1. In2AlPSb2 (Cm), at 4 GPa: HSE06 volume 27.8 Å³ per atom
2. Na2Se5 (C2/m, #12): PBEsol volume 24.2 Å³ per atom
3. LaAlIn2O6 (R-3): PBEsol volume 13.8 Å³ per atom
4. ordered RaSr0.5Ca0.5Br4 (C2/m, #12): HISS volume 36.2 Å³ per atom
5. VMoN2 (P312): r2SCAN-L volume 9.4 Å³ per atom
6. HfSnPtSe6 (R3, #146): vdW-DF3-opt2 volume 24.5 Å³ per atom
7. Ta2W3Ru2 (R-3m, #166): r2SCAN volume 15.8 Å³ per atom
8. KScCdF6 (P312, #149): mBEEF volume 17.5 Å³ per atom
9. C4F12P2 (P-1), at 1 GPa: HSE06+D3(BJ) volume 12.9 Å³ per atom
10. Ta2Os (P-3m1, #164): HSE06 volume 16.4 Å³ per atom
11. Ti2Se (P63/mmc, #194): LAK volume 18.1 Å³ per atom; vs experiment: Ti2Se (Pnnm): volume 16.46 Å³/atom (diffraction)
12. Cs2LiIrBr6 (P-3m1, #164): rev-vdW-DF2 volume 31.3 Å³ per atom